Fe<sub>3</sub>HfSb<sub>2</sub>Ti (space group No. 160)
functional: r²SCAN
volume: 15.4 Å³/atom

Cu<sub>3</sub>Ni<sub>2</sub>Pd<sub>4</sub>Sn<sub>3</sub> (space group No. 156)
functional: r²SCAN
volume: 14.8 Å³/atom

demicheleite-(Br) (BiBrS) (space group No. 62), under biaxial strain of +1.2% in the (010) plane
functional: PET-MAD-S 1.6+D3(BJ) (machine-learned potential)
volume: 28.0 Å³/atom
expt.: unstrained BiBrS (Pnma): volume = 26.00 Å³/atom (diffraction)

MgS<sub>4</sub>Sc<sub>2</sub> thiospinel, under uniaxial strain of -1.5% in the [001] direction
functional: GGA-PBEsol
volume: 21.1 Å³/atom
expt.: unstrained MgS4Sc2 (Fd-3m): volume = 21.43 Å³/atom (diffraction)

ordered Mg<sub>0.625</sub>Zn<sub>0.375</sub> (space group No. 65)
functional: PET-MAD-S 1.6 (machine-learned potential)
volume: 18.5 Å³/atom

body-centered cubic Ag, at a pressure of 7.5 GPa
functional: r²SCAN
volume: 16.4 Å³/atom
expt.: Ag (Fm-3m) at ambient pressure: volume = 17.05 Å³/atom (293 K, diffraction)

As<sub>4</sub>Ga<sub>3</sub>In<sub>4</sub>Sb<sub>3</sub> (space group No. 160), at a pressure of 4 GPa
functional: GGA-PBEsol
volume: 26.6 Å³/atom

Sc2H2ClBr3 (space group P3m1)
functional: BEEF-vdW
volume: 20.2 Å³/atom

Cl<sub>4</sub>Cu<sub>5</sub>F (space group No. 139)
functional: GGA-PBEsol
volume: 15.6 Å³/atom

AuCd4 (space group I4/mmm)
functional: GGA-PBEsol
volume: 19.8 Å³/atom

Al<sub>8</sub>As<sub>3</sub>PSb<sub>4</sub> (space group No. 5), under uniaxial strain of +1.5% in the [010] direction
functional: r²SCAN
volume: 25.8 Å³/atom

BiO<sub>4</sub>Ta (space group No. 141)
functional: r²SCAN
volume: 15.8 Å³/atom
expt.: BiO4Ta (Pnna): volume = 13.72 Å³/atom (diffraction)